1. Nb3 Te4 (P63/m, hexagonal): DFT (r2SCAN) a-axis lattice constant 10.80 Å, length of lattice vector c 3.662 Å, theoretical density 7.085 g/cc, nearest-neighbor distance averaged over all atoms 2.804 Å, shortest Nb–neighbor distance in the first coordination shell 2.785 Å, d_max from Nb to its first coordination shell 3.026 Å [observed: a = 10.671, c = 3.647 Å (X-ray powder diffraction)]
2. Ag1 Au1 Te4 (P2/c, monoclinic), +0.75% uniaxial strain along [010]: DFT (r2SCAN) a-axis lattice constant 8.989 Å, b lattice parameter 4.652 Å, length of lattice vector c 10.22 Å, theoretical density 7.630 g/cc, nearest-neighbor distance averaged over all atoms 2.711 Å, shortest Te–neighbor distance in the first coordination shell 2.686 Å [observed: Ag1 Au1 Te4 (P2/c): b = 4.478 Å (X-ray structure refinement, on the paper's own axes); unstrained Ag1 Au1 Te4 (sylvanite, P2/c): density 8.16 g/cm³]
3. N11 Si6 Y3 (P4bm, tetragonal), -2.25% biaxial strain in the (110) plane: DFT (PBEsol) a-axis lattice constant 9.817 Å, length of lattice vector c 4.738 Å, theoretical density 4.288 g/cc, nearest-neighbor distance averaged over all atoms 1.801 Å, shortest Si–neighbor distance in the first coordination shell 1.649 Å, d_max from Si to its first coordination shell 1.741 Å
4. Co1 O1 Pd1 Se1 (R3m, rhombohedral): DFT (PBE) a-axis lattice constant 3.174 Å, length of lattice vector c 20.00 Å, theoretical density 7.431 g/cc, nearest-neighbor distance averaged over all atoms 2.086 Å